crystal; space group; system; theory; remark; result; experimental value
GaAlP2; P-4m2; +2% biaxial strain in the (001) plane; GGA-PBE; -; strain perpendicular to the (001) plane -1.834 %; -
HfCoNiSi2; Cmme; -; r²SCAN; -; average volume per atom 13 Å3/atom; -
B1 InAs; -; -; DFT-LDA; -; "near-Fermi-level density of states (DOS, window half-width ≈ 0.2 eV) 0.550 states/eV per atom; mean Fermi velocity ⟨vF⟩ 8.929 10⁵ m/s; E − EWZ 114.6 meV per atom"; -
SnSiGe2; Fmm2; (001) biaxial strain, ε = +3%; GFN1-xTB (tight binding); -; average volume per atom 27 Å3/atom; -
Mg5ZnO6; C2/m; (001) biaxial strain, ε = +2.4%; GGA-PBEsol; doubtful; directionally averaged hole effective mass (harmonic mean) 2.056 m0; -
Mg2SO; P4/mmm; -; GGA-PBEsol; -; calculated Eg^dir 3.130 eV; -
HfZrN2O; Cm; -; DFT-LDA; doubtful; CBM effective mass 1.74 m0; -
hexagonal GeO2; -; (0001) biaxial strain, ε = +1%; LAK; -; CBM effective mass 0.39 m0; -
hcp Ru; -; -; r²SCAN; -; average volume per atom 14 Å3/atom; volume 13.55 Å³/atom (diffraction)
Pb4Sb2S5Te2; R-3m; -; DFT-LDA; -; calculated electronic band gap 0.2 eV; -
Y3Sc2InN6; Pm; sheared by +3.6% between the [100] and [010] axes; GGA-PBEsol; -; "mean nearest-neighbor separation 2.279 Å; shortest Sc–X distance (X in the first shell) 2.232 Å; longest Sc–neighbour distance in the first coordination sphere 2.378 Å"; -
InGa3Al2P6; Cm; -; PET-MAD-S 1.6 (machine-learned potential); -; compression modulus 77 GPa; -
GeBi3SbTe7; P3m1; (0001) biaxial strain, ε = -1.2%; r2SCAN+rVV10; -; "a 4.287 Å; c 24.71 Å; mass density 7.240 g/cm^3; mean nearest-neighbor separation 3.037 Å; shortest Te–X distance (X in the first shell) 2.981 Å; longest Te–neighbour distance in the first coordination sphere 3.256 Å"; -
GaAlN2; Cm; -; DFT-LDA; -; average volume per atom 11 Å3/atom; -
Al8Te2Se5S; Pm; -; PBE+D3(BJ); -; "mass density 3.612 g/cm^3; mean nearest-neighbor separation 2.460 Å; a 6.553 Å; lattice constant b 3.797 Å; c 16.59 Å; conventional unit cell angle β 90.45 deg"; -
Mg2GeO4; P-3m1; -; GGA-PBE; -; "a 6.066 Å; c 4.993 Å; mass density 3.866 g/cm^3; mean nearest-neighbor separation 1.871 Å; shortest Mg–X distance (X in the first shell) 2.044 Å; longest Mg–neighbour distance in the first coordination sphere 2.232 Å"; Mg2GeO4 (olivine, Pnma): density 4.018 g/cm³ (298 K)
FeB-type TiSi; -; -; GGA-PBE; -; average volume per atom 15 Å3/atom; -
wurtzite InN; P63mc; -; PBE0; -; calculated Eg^dir 1.454 eV; band gap 0.7 eV (photoluminescence)
Y2Mn2O7; Fd-3m; -2.25% uniaxial strain along [001]; PET-OMat-S+D3(BJ) (machine-learned potential); -; "strain energy per atom 4.818 meV per atom; axial stress under uniaxial loading (tensile positive) -6.057 GPa"; -
HfZrO4; I41/a; uniaxial strain ε = -0.5% along [001]; GGA-PBE; -; calculated Eg^dir 4.348 eV; -
Li2TaNbO6; R-3; -; GGA-PBE; -; directionally averaged hole effective mass (harmonic mean) 1.740 m0; -
TaMoP2Cl2; P-6m2; at 4 GPa; DFT-LDA; -; near-Fermi-level density of states (DOS, window half-width ≈ 0.2 eV) 0.619 states/eV per atom; -
Pd2Ni2GeSi; P-6; sheared by +1.8% between the [0001] and [1-100] axes; SevenNet-l3i5 (machine-learned potential); -; "strain energy per atom 0.732 meV per atom; shear stress τ 0.982 GPa"; -
Sr2SnTiO6; P4/mmm; -; PW91; -; E_form -2.8 eV atom⁻¹; -
Ta6GaPb; Pm-3; -; LDA (VWN); -; near-Fermi-level density of states (DOS, window half-width ≈ 0.2 eV) 1.422 states/eV per atom; -
sphalerite-type CdTe; -; uniaxially strained by +2.4% along [111], zero transverse strain; bond-order (force field); -; "strain energy per atom 3.805 meV per atom; axial stress under uniaxial loading (tensile positive) 1.475 GPa"; -
Nb3Co3Ge2Si; P-6; -; RPBE; -; "near-Fermi-level density of states (DOS, window half-width ≈ 0.2 eV) 0.842 states/eV per atom; spin polarisation near the Fermi level -20.94 %; maximum local spin moment 0.232 μB"; -
HfVO4; I-4m2; starting from the F222 structure; GGA-PBEsol; -; average volume per atom 12 Å3/atom; -
GaAl7N8; Cm; pressure: 7.5 GPa; GGA-PBEsol; -; CBM effective mass 0.31 m0; -
Sn2SSe; Cm; -; revPBE+SOC; doubtful: it includes the strain energy of another functional's geometry; energy relative to the ordered Pmn21 structure -0.282 meV per atom; -
MgZnCl4; P-4m2; uniaxial strain ε = -1% along [110]; rev-vdW-DF2; -; CBM effective mass 0.44 m0; -
shandite Co3InSnS2; -; sheared by +0.75% between the [11-20] and [0001] axes; GGA-PBE; -; "mean nearest-neighbor separation 2.315 Å; shortest S–X distance (X in the first shell) 2.163 Å; longest S–neighbour distance in the first coordination sphere 2.168 Å"; -